First-principles data

Ga2Al3As4Bi (space group R3m)
functional: r²SCAN
remark: doubtful: two programs disagree under PBEsol
c-axis phonon thermal conductivity κ$_{ph}$ at T = 300 K: 8.267 W/m·K

Al$_4$InP$_4$Sb (space group R3m, No. 160)
functional: PBEsol
remark: doubtful: the differences between the cells may be largely numerical noise or rounding
c-axis phonon thermal conductivity κ$_{ph}$ at T = 300 K: 14.17 W/m·K

Cd$_2$SeTe$_2$Zn (space group P3m1, No. 156)
functional: PBEsol
remark: doubtful
c-axis phonon thermal conductivity κ$_{ph}$ at T = 300 K: 4.365 W/m·K

As$_3$Ga$_2$In$_5$P$_4$ (space group R3m, No. 160)
functional: r²SCAN
remark: doubtful
c-axis phonon thermal conductivity κ$_{ph}$ at T = 300 K: 15.52 W/m·K

CdHgSSe (space group R3m, No. 160)
functional: PBEsol
remark: doubtful: two programs disagree under PBEsol
c-axis phonon thermal conductivity κ$_{ph}$ at T = 300 K: 1.998 W/m·K

AlBN$_2$ (space group R3m, No. 160), P = 1.5 GPa
functional: r²SCAN
remark: doubtful
c-axis phonon thermal conductivity κ$_{ph}$ at T = 300 K: 37.47 W/m·K

In<sub>2</sub>CuAsSe<sub>2</sub> (space group I-4m2)
functional: PBEsol
remark: doubtful
c-axis phonon thermal conductivity κ$_{ph}$ at T = 300 K: 6.117 W/m·K

NO$_2$SrV (space group P4mm, No. 99)
functional: r²SCAN
remark: doubtful: two programs disagree under PBEsol
c-axis phonon thermal conductivity κ$_{ph}$ at T = 300 K: 4.488 W/m·K

As$_5$GaIn$_6$Sb$_2$ (space group R3m, No. 160)
functional: r²SCAN
remark: doubtful
c-axis phonon thermal conductivity κ$_{ph}$ at T = 300 K: 10.99 W/m·K

Ga$_4$InP$_5$ (space group R3m, No. 160)
functional: r²SCAN
remark: doubtful
c-axis phonon thermal conductivity κ$_{ph}$ at T = 300 K: 28.82 W/m·K

HfS$_2$ (space group R$\bar{3}$m, No. 166)
functional: r2SCAN+D3(BJ)
remark: doubtful: two programs disagree under rVV10
c-axis phonon thermal conductivity κ$_{ph}$ at T = 300 K: 2.650 W/m·K

CdMgSTe (space group R3m, No. 160)
functional: r²SCAN
remark: doubtful
c-axis phonon thermal conductivity κ$_{ph}$ at T = 300 K: 5.071 W/m·K

AgCu2AsS4 (space group I-42m)
functional: r²SCAN
remark: doubtful
c-axis phonon thermal conductivity κ$_{ph}$ at T = 300 K: 1.187 W/m·K

MgCdZn4Te6 (space group P3m1)
functional: r²SCAN
remark: doubtful
c-axis phonon thermal conductivity κ$_{ph}$ at T = 300 K: 4.563 W/m·K

Al$_4$AsP$_2$Sb (space group R3m, No. 160)
functional: PBEsol
remark: doubtful
c-axis phonon thermal conductivity κ$_{ph}$ at T = 300 K: 13.79 W/m·K

AsIn$_2$P (space group R$\bar{3}$m, No. 166)
functional: r²SCAN
remark: doubtful
c-axis phonon thermal conductivity κ$_{ph}$ at T = 300 K: 15.51 W/m·K

3R-WS2 (space group R3m)
functional: rev-vdW-DF2
remark: doubtful: two programs disagree under rev-vdW-DF2
c-axis phonon thermal conductivity κ$_{ph}$ at T = 300 K: 3.183 W/m·K
experiment: WS2 (P63/mmc): thermal conductivity 2.9 W/(m K) (along c, 295 K, frequency-domain thermoreflectance)

In3BP4 (space group P-4m2)
functional: PBEsol
remark: doubtful
c-axis phonon thermal conductivity κ$_{ph}$ at T = 300 K: 6.961 W/m·K

chalcopyrite AgGaTe$_2$
functional: r²SCAN
remark: doubtful: two programs disagree under PBEsol
c-axis phonon thermal conductivity κ$_{ph}$ at T = 300 K: 1.941 W/m·K
experiment: thermal conductivity 1 W/(m K) (chalcopyrite, 300 K)

SnPbTi2O6 (space group I4mm)
functional: r²SCAN
c-axis phonon thermal conductivity κ$_{ph}$ at T = 300 K: 2.261 W/m·K

Mg$_2$S$_3$Te$_3$Zn$_4$ (space group P3m1, No. 156)
functional: r²SCAN
remark: doubtful
c-axis phonon thermal conductivity κ$_{ph}$ at T = 300 K: 3.298 W/m·K

MgBeSe2 (space group P-4m2)
functional: PBEsol
remark: doubtful
c-axis phonon thermal conductivity κ$_{ph}$ at T = 300 K: 15.79 W/m·K

GeSi$_2$ (space group I4$_1$/amd, No. 141), P = 1 GPa
functional: PBEsol
remark: doubtful: two programs disagree under PBEsol
c-axis phonon thermal conductivity κ$_{ph}$ at T = 300 K: 45.32 W/m·K

anatase-type O$_2$Sn
functional: PBEsol
remark: doubtful: two programs disagree under PBEsol
c-axis phonon thermal conductivity κ$_{ph}$ at T = 300 K: 14.08 W/m·K
orientation-averaged phonon thermal conductivity at 300 K for isotopically pure material: 19.56 W/m·K
experiment: O2Sn (P42/mnm): thermal conductivity 98 W/(m K) (along c, 300 K)